When Mn (Im-3m) is calculated with PBE (remark: not the ground state), the B0 is 242 GPa. Measurements on Mn (I-43m) find a bulk modulus of 131 GPa (powder, X-ray diffraction in a diamond anvil cell to 42 GPa).